{"formula": "BaSrZrSnO6", "sg": "F-43m", "xc": "GGA-PBEsol", "lattice constant a [Å]": 8.249, "mass density [g/cm^3]": 6.282, "mean distance to the closest neighbouring atom [Å]": 2.229, "shortest O nearest-neighbour distance [Å]": 2.055, "d_max from O to its first coordination shell [Å]": 2.070}
{"formula": "W₂ZnCdO₆", "sg": "R3, no. 146", "xc": "GGA-PBE", "remark": "doubtful: it includes the strain energy of another functional's geometry", "E_f [eV atom⁻¹]": -1.50}
{"formula": "defect chalcopyrite Al₂CdTe₄", "case": "+1.5% (001) biaxial strain", "xc": "PET-OMat-S (machine-learned potential)", "atomic volume [Å^3/atom]": 34.3}
{"formula": "CoIrMn₂Ge₂", "sg": "P6̄m2, no. 187", "xc": "GGA-PBEsol", "magnetic moment [μB/atom]": 0.98}
{"formula": "CoMnP", "sg": "P6̄2m, no. 189", "xc": "GGA-PBEsol", "electronic DOS in a window of about ±0.2 eV centered on the Fermi energy [states/eV per atom]": 0.555, "degree of spin polarisation around E_F [%]": -40.13, "highest spin magnetic moment among all atomic sites [μB]": 2.748}
{"formula": "Mo₃Te", "sg": "Fm3̄m, no. 225", "xc": "PW91", "electronic DOS in a window of about ±0.2 eV centered on the Fermi energy [states/eV per atom]": 1.433}
{"formula": "Ti₃SrBa₂O₉", "sg": "Pmm2, no. 25", "case": "-0.5% strain applied along the [100] axis", "xc": "r²SCAN", "calculated minimum vertical band gap [eV]": 2.669}
{"formula": "Cu₃Ni", "sg": "R3̄m, no. 166", "case": "+2% (0001) biaxial strain", "xc": "revTPSS", "electronic DOS in a window of about ±0.2 eV centered on the Fermi energy [states/eV per atom]": 0.521, "average electron speed at the Fermi level [10⁵ m/s]": 5.375}
{"formula": "Ti₂CaSr₂O₇", "sg": "I4mm, no. 107", "case": "+1.5% strain applied along the [001] axis", "xc": "GGA-PBE", "lattice constant a [Å]": 3.906, "c lattice constant [Å]": 20.46, "mass density [g/cm^3]": 4.502, "mean distance to the closest neighbouring atom [Å]": 2.105, "shortest Ca nearest-neighbour distance [Å]": 2.416, "d_max from Ca to its first coordination shell [Å]": 2.771}
{"formula": "WV₃O₈", "sg": "Cmmm, no. 65", "case": "at the lattice parameters of Nb₃WO₈", "xc": "r²SCAN", "mean distance to the closest neighbouring atom [Å]": 1.957, "⟨d_NN⟩ (V site, 6-fold coordination) [Å]": 2.048}
{"formula": "ordered Hf₀.₅Ti₀.₅N", "sg": "P6̄m2, no. 187", "xc": "SCAN", "E_f [eV atom⁻¹]": -1.87}
{"formula": "Cu2ScAlO4", "sg": "C2/m", "xc": "GGA-PBEsol", "mass density [g/cm^3]": 4.851, "mean distance to the closest neighbouring atom [Å]": 1.872, "lattice constant a [Å]": 11.41, "b [Å]": 3.022, "c lattice constant [Å]": 5.284, "β angle of the conventional unit cell [deg]": 98.70}
{"formula": "TaScBa₂O₆", "sg": "Pmm2, no. 25", "xc": "GGA-PBE", "lattice constant a [Å]": 4.126, "b [Å]": 8.379, "c lattice constant [Å]": 4.158, "mass density [g/cm^3]": 6.892, "mean distance to the closest neighbouring atom [Å]": 2.170}
{"formula": "Pb₆C₅Ge", "sg": "P3m1, no. 156", "xc": "LDA", "remark": "doubtful: it includes the strain energy of another functional's geometry", "E_f [eV atom⁻¹]": 1.38}
{"formula": "NbTa₃Si₄C₈", "sg": "I4̄m2, no. 119", "xc": "PET-OMAD-S (machine-learned potential)", "atomic volume [Å^3/atom]": 12.2}
{"formula": "Ti₃ZrSi₂Ge₂", "sg": "Pm, no. 6", "case": "+0.8% (010) biaxial strain", "xc": "r²SCAN", "calculated E_gap [eV]": 0.00}
{"formula": "rhombohedral GeTe", "xc": "GGA-PBE", "remark": "without LO-TO splitting", "highest phonon wavenumber at q = 0 (without LO–TO splitting) [cm⁻¹]": 141, "experiment": "highest zone-centre phonon 123 cm⁻¹ (Raman)"}
{"formula": "WS₂", "sg": "P2₁/c, no. 14", "xc": "r²SCAN", "electronic DOS in a window of about ±0.4 eV centered on the Fermi energy [states/eV per atom]": 0.234}
{"formula": "rhombohedral perovskite AlLaO₃", "case": "+1% (0001) biaxial strain", "xc": "PET-MAD-S 1.6 (machine-learned potential)", "strain energy E_s [meV atom⁻¹]": 2.778, "mean in-plane stress (negative in compression) [GPa]": 4.080}
{"formula": "Al2SeS", "sg": "P-6m2", "case": "+2.25% biaxial strain in the (0001) plane, other dimensions held", "xc": "MACE-MPA-0+D3(BJ) (machine-learned potential)", "strain energy E_s [meV atom⁻¹]": 8.852, "mean in-plane stress (negative in compression) [GPa]": 2.517}
{"formula": "Ga₃NP₂", "sg": "P3m1, no. 156", "xc": "PET-OMat-S (machine-learned potential)", "E_f [eV atom⁻¹]": -0.24}
{"formula": "Cd₂Mg₂SSeTe₂", "sg": "Pmm2, no. 25", "case": "+0.5% (001) biaxial strain", "xc": "GGA-PBEsol", "effective mass of electrons [m_0]": 0.14}
{"formula": "MnP-type FeAs", "sg": "Pnma, no. 62", "case": "+1.2% (010) biaxial strain", "xc": "GGA-PBE", "remark": "doubtful", "electronic DOS in a window of about ±0.2 eV centered on the Fermi energy [states/eV per atom]": 0.245}
{"formula": "ordered Mo₀.₈₇₅W₀.₁₂₅", "sg": "Im3̄m, no. 229", "case": "-3% strain applied along the [001] axis", "xc": "GGA-PBEsol", "electronic DOS in a window of about ±0.2 eV centered on the Fermi energy [states/eV per atom]": 0.565, "strain energy E_s [meV atom⁻¹]": 19.48, "axial stress under uniaxial loading (tensile positive) [GPa]": -13.33}
{"formula": "Y2ScAlO6", "sg": "P-6m2", "case": "at 3 GPa", "xc": "GW (G₀W₀@PBE)", "calculated minimum vertical band gap [eV]": 5.498}
{"formula": "alpha-WO₃", "sg": "P4/nmm, no. 129", "xc": "r²SCAN", "calculated E_gap [eV]": 0.94, "experiment": "WO3 (P21/c): band gap 2.68 eV (bulk)"}
{"formula": "Zn₅CoO₆", "sg": "P3m1, no. 156", "case": "+2% (0001) biaxial strain", "xc": "rigid-ion Morse (force field)", "strain energy E_s [meV atom⁻¹]": 4.659, "mean in-plane stress (negative in compression) [GPa]": 2.993}
{"formula": "hexagonal NiSb", "case": "+1% strain applied along the [0001] axis", "xc": "MACE-MPA-0 (machine-learned potential)", "remark": "without LO-TO splitting", "highest phonon wavenumber at q = 0 (without LO–TO splitting) [cm⁻¹]": 234}
{"formula": "ordered Ta₀.₂₅Nb₀.₇₅N", "sg": "Pmmm, no. 47", "xc": "MACE-MPA-0 (machine-learned potential)", "E_f [eV atom⁻¹]": -0.94}
{"formula": "Ca2Ga2O5", "sg": "Ima2", "xc": "SevenNet-0 (machine-learned potential)", "E_f [eV atom⁻¹]": -2.42}
{"formula": "w-BN", "sg": "P6₃mc, no. 186", "case": "under 8 GPa", "xc": "GGA-PBE", "atomic volume [Å^3/atom]": 5.8, "experiment": "BN (F-43m) at ambient pressure: volume 5.91 Å³/atom (diffraction)"}
{"formula": "MoWS₃Se", "sg": "P3m1, no. 156", "xc": "PBE+D3(BJ)", "atomic volume [Å^3/atom]": 17.9}